DFT results

orthorhombic Pb4S3Se (No. 47); DD-r2SCANH; calculated largest spacing between adjacent energy levels near the Fermi level 0.804 eV; calculated energy of the lowest unoccupied state relative to the highest occupied state 0.804 eV
monoclinic scandium hafnium nitride Sc5HfN6 (No. 12), Mo on the Sc site (Mo_{Sc}) (site 1 of 3), 1 in every 15 substituted; optPBE-vdW (remark: doubtful: it includes the strain energy of another functional's geometry); substitution energy E_sub 3.4 eV
monoclinic hafnium titanium molybdenum nitride HfTiMo2N2 (No. 6), neutral Hf self-interstitial (Hf_{i}), 24 atoms per supercell, pure elements as reference; DFT-HSE06 (remark: doubtful: it includes the strain energy of another functional's geometry); defect formation enthalpy ΔH_f 7.0 eV
2H-NbTe2, 2D slab, 1 ML; PBEsol+DMFT; long-time d-shell moment in the paramagnet (maximum over sites) 0.355 μB; largest instantaneous d-shell magnetic moment 1.761 μB; mass enhancement factor 1.256
tetragonal MgHfBi intermetallic (No. 139), Ti on the Hf site (Ti_{Hf}), 1 in every 10 substituted; r2SCAN+SOC; DOS within ~0.4 eV of E_F 0.438 states/eV per atom
tantalum niobium silver sulfide TaNbAgS4, neutral Nb monovacancy (V_{Nb}) in a sheet, 28 atoms per supercell, pure elements as reference; DFT-PBEsol; defect formation enthalpy ΔH_f 5.2 eV
monoclinic zirconium titanium nitride Zr5Ti3N8 (No. 10), neutral Ti-on-Zr antisite defect (Ti_{Zr}) (site 3 of 3), 32 atoms per supercell, pure elements as reference; DFT-HSE06 (remark: doubtful: it includes the strain energy of another functional's geometry); defect formation enthalpy ΔH_f 0.4 eV
monoclinic Co3Pt4Ni2 intermetallic (No. 12), (100) face, film 7.8 angstroms in thickness; DFT-r2SCAN; E_vac − E_F 4.5 eV
Ca2SrFeO6 (I4/m); DFT-r2SCAN (remark: doubtful); net magnetization 0.4 μB/atom
monoclinic InGa2TeSSe (No. 8); DFT (LDA) (remark: doubtful: it includes the strain energy of another functional's geometry); ΔE_mix vs. Cm InGa2Te2Se and Cm InGa2S2Se 8.879 meV atom⁻¹
monoclinic Y3Cu2Ga7 intermetallic (No. 12); DFT-r2SCAN; lattice parameter a 9.392 Å; cell length b 5.422 Å; unit-cell parameter c 8.913 Å
alpha-PbO2-type GeO2 (No. 60), Ni on the Ge site (Ni_{Ge}), 1 in every 8 substituted; DFT-r2SCAN; calculated largest spacing between adjacent energy levels near the Fermi level 1.513 eV; calculated energy of the lowest unoccupied state relative to the highest occupied state 1.211 eV; vs expt.: undoped GeO2 (rutile, P42/mnm): band gap = 4.68 eV (10 K, optical absorption)
triclinic V2WSiGe5 (No. 1); DFT-PBEsol; ΔE_f -0.2 eV atom⁻¹
rhombohedral TaRe3S4Te4 (No. 160), Sb on the Ta site (Sb_{Ta}), 1 in every 4 substituted; MS-PBEl; DOS within ~0.4 eV of E_F 0.391 states/eV per atom
β-GaSe (P63/mmc), Sn substituting for Se, 1 in 16; rev-vdW-DF2; calculated energy of the lowest unoccupied state relative to the highest occupied state 0.000 eV
Na3FeSiCO7 (P21/m); DFT-r2SCAN (remark: not the ground state); Fe–neighbour distance averaged over the 6 closest atoms 2.067 Å